Simulation summary

crystal & symmetry & case & expt. & theory & remark & result \\
\hline
MgCd2HgO4 & R3m & - & - & DFT (PBEsol) & - & cell volume per atom 15 Å³ per atom \\
YNbSe4 & C2/c & +2% biaxial strain in the (010) plane & - & PET-MAD-S 1.6 (machine-learned potential) & - & frequency of the lowest Γ-point optical mode (negative values denote imaginary frequencies) 63.13 1/cm \\
A15-type V$_{3}$Ge & - & uniaxial strain ε = -1.2% along [110] & unstrained V3Ge (Pm-3n): volume 13.55 Å³/atom (diffraction) & hybrid DFT (HSE06) & - & cell volume per atom 13 Å³ per atom \\
CuPt$_{4}$Al$_{5}$ & P4/m & - & - & PET-MAD-S 1.6 (machine-learned potential) & doubtful: it relaxed to a cell whose proportions differ from the given one's by over 8% & cell volume per atom 14 Å³ per atom \\
MgHfN$_{2}$ & R-3m & uniaxial strain ε = -1% along [0001] & - & OFR2 & - & strain energy 1.314 meV per atom; longitudinal stress in uniaxial tension (+) or compression (−) -3.644 GPa \\
Nb$_{2}$Ge$_{3}$ & I4/mmm & - & - & hybrid DFT (HSE06) & - & cell volume per atom 16 Å³ per atom \\
RbScF$_{2}$Cl$_{2}$ & P4/mmm & - & - & r²SCAN+D3(BJ) & - & cell volume per atom 23 Å³ per atom \\
Pb$_{4}$CdSTe$_{4}$ & R-3m & uniaxial strain ε = +3% along [1-100] & - & hybrid DFT (HSE06) & - & frequency of the lowest Γ-point optical mode (negative values denote imaginary frequencies) -29.66 1/cm \\
MgHfPd$_{2}$ & Cmmm & - & - & DFT (r2SCAN) & - & average DOS within approximately ±0.4 eV of the Fermi level 0.536 states/eV per atom \\
GdSnN & P4/nmm & pressurized to 2 GPa & - & hybrid DFT (HSE06) & without LO-TO splitting & maximum zone-center phonon frequency (no LO-TO splitting) 537 1/cm \\
ordered Sc$_{0.75}$Ga$_{0.25}$N & Pmmn & - & - & DFT (PBEsol) & without LO-TO splitting & maximum zone-center phonon frequency (no LO-TO splitting) 656 1/cm \\
Co$_{2}$NbSi$_{2}$ & I4/mmm & keeping the Co$_{2}$HfSi$_{2}$ lattice & - & DFT (r2SCAN) & without LO-TO splitting & maximum zone-center phonon frequency (no LO-TO splitting) 544 1/cm \\
Rb2K2SrCa3Sb4 & Fmm2 & - & - & DFT (r2SCAN) & - & average ε$_{∞}$ 5.438; directionally averaged long-wavelength refractive index 2.332 \\
ordered GaP$_{0.75}$Sb$_{0.25}$ & Amm2 & keeping the In$_{4}$P$_{3}$Sb lattice & - & GFN1-xTB (tight binding) & - & frequency of the lowest Γ-point optical mode (negative values denote imaginary frequencies) 53.77 1/cm \\
K$_{2}$Na$_{2}$SnO$_{4}$ & C2/m & - & - & DFT (LDA) & doubtful & harmonic mean of the directional hole effective masses 1.288 m₀ \\
SrZrO$_{2}$Te & P4mm & - & - & DFT (PBEsol) & - & B$_{0}$ 88 GPa \\